DFT results

HfRuN2 in #156 by PET-OMat-S (machine-learned potential) => cell volume per atom 12 Å^3/atom
K2TaSbO6 in #225 by SevenNet-0 (machine-learned potential) => enthalpy of formation -2.1 eV per atom
α-magnesium hydride in #136 by PBEsol+D3(BJ)-ATM => low-frequency dielectric constant 11
KNaTiO3 in #15, -1.5% uniaxial strain along [010] by PET-OMAD-S (machine-learned potential) => ΔE vs. the undeformed cell 0.831 meV/atom, stress along the uniaxial loading direction (positive for tension) -1.323 GPa
ordered WSe0.25S1.75 in #160, -0.5% biaxial strain in the (0001) plane by PBE+D3(BJ) => lattice strain perpendicular to the (0001) planes 0.260 %
α-SnS in Pnma by r²SCAN+rVV10 => bulk modulus K 32 GPa [measured: bulk modulus 36.6 GPa (synchrotron powder XRD under pressure)]
Ti2PtNiSi4 in Pm, +1.6% biaxial strain in the (001) plane by GGA-PBE => unit-cell parameter a 5.504 Å, b-axis lattice constant 3.724 Å, lattice constant c 5.919 Å, calculated density 6.321 g/cc, avg. NN distance r_NN 2.422 Å, smallest first-neighbour distance of silicon 2.309 Å
In4AlAs2Sb3 in #160 by PET-OMAD-S (machine-learned potential) => frequency of the lowest Γ-point optical mode (negative values denote imaginary frequencies) 26.70 cm⁻¹
ordered Si0.5Ge0.5 in #216, on the lattice of SiSn by AM05 (remark: without LO-TO splitting) => highest optical phonon frequency at Γ 306 cm⁻¹ [measured: Si0.5Ge0.5 (diamond-type random alloy, Fd-3m): highest zone-centre phonon 490 cm⁻¹ (film, 300 K, Raman scattering)]
InFe2GaO6 in #164, no spin by LDA (remark: doubtful: it includes the strain energy of another functional's geometry) => relative energy vs. the run started from ferromagnetic order 240.7 meV per Fe atom
rock-salt InN in Fm-3m by GGA-PBEsol => Voigt–Reuss–Hill shear modulus 102.4 GPa, VRH-averaged elastic modulus E 258.1 GPa, elastic constant C11 285.2 GPa, elastic constant C12 126.2 GPa, elastic constant C44 121.3 GPa, VRH Poisson's ratio 0.260
ScPb2SbO6 in #123, P4/mmm order with 67% unlike pairs by GGA-PBEsol => calculated density 8.445 g/cc, avg. NN distance r_NN 2.159 Å
V12AlSn3 in #47, +2.25% biaxial strain in the (100) plane by r²SCAN => cell volume per atom 15 Å^3/atom
TiSnSe4 in #74 by r²SCAN => N(E) within ~0.4 eV of E_F 0.252 states/eV per atom
TiMoNb3Ru5 in Pm by GGA-PBE => N(E) within ~0.2 eV of E_F 0.687 states/eV per atom
WMo2ReSe8 in #187 by LDA => largest local spin magnetic moment μ_spin 0.002 μB
In2AlGaO6 in #146, -2% biaxial strain in the (0001) plane by GGA-PBE => cell volume per atom 11 Å^3/atom
In2Te2S in #160 by PBE+D3(BJ) => calculated density 6.277 g/cc, avg. NN distance r_NN 2.808 Å, unit-cell parameter a 4.086 Å
PbGePAs in #160, at 8 GPa by PBE+D3(BJ) => unit-cell parameter a 3.701 Å, lattice constant c 24.27 Å, calculated density 6.675 g/cc, avg. NN distance r_NN 2.374 Å, smallest first-neighbour distance of arsenic 2.419 Å, largest As–ligand distance in the first coordination shell 2.419 Å
K6NI3 in Fm-3m by PET-MAD-S 1.6 (machine-learned potential) => frequency of the lowest Γ-point optical mode (negative values denote imaginary frequencies) -54.01 cm⁻¹
NiIn3 in #221 by r²SCAN => calculated energy band gap 0.0 eV
GeIn2S2Te2 in #119 by PET-OMat-S (machine-learned potential) => enthalpy of formation -0.2 eV per atom
W2VN3 in #31, on the lattice of Nb2VN3 by GGA-PBE => avg. NN distance r_NN 2.159 Å, mean bond length between the W site and its 6 nearest neighbours 2.189 Å
CaZn2 in #191 by r²SCAN => cell volume per atom 22 Å^3/atom
platinum (Pt) in #225 by GGA-PBEsol => bulk modulus K 290 GPa [measured: bulk modulus 278 GPa (compressibility)]
ordered MoS1.5Se0.5 in #44 by GFN1-xTB (tight binding) (remark: doubtful: it relaxed to a cell whose proportions differ from the given one's by over 8%) => cell volume per atom 18 Å^3/atom
PbPS3, nanosheet, on the lattice of SnPS3 by optB86b-vdW => CBM effective mass 0.83 m_0
SnGeSi4O12 in #5, -1% biaxial strain in the (001) plane by GGA-PBE => CBM effective mass 0.65 m_0
HfZr2N3 in #164, -1% biaxial strain in the (0001) plane by GGA-PBE => cell volume per atom 12 Å^3/atom
GaAlP2 in R3m, R3m order with 25% unlike pairs by GGA-PBE => unit-cell parameter a 3.893 Å, lattice constant c 76.26 Å, calculated density 3.158 g/cc, avg. NN distance r_NN 2.382 Å
CaPbRu2O6 in #121, on the lattice of SrPbRu2O6 by LDA => total magnetic moment per atom 0.2 μB/atom
ordered In0.5Al1.5O3 in #146 by GGA-PBEsol => frequency of the lowest Γ-point optical mode (negative values denote imaginary frequencies) 175.8 cm⁻¹, mean high-frequency relative permittivity 3.701, orientationally averaged refractive index in the long-wavelength limit 1.924, birefringence n_∥ − n_⊥ relative to the optic axis -0.027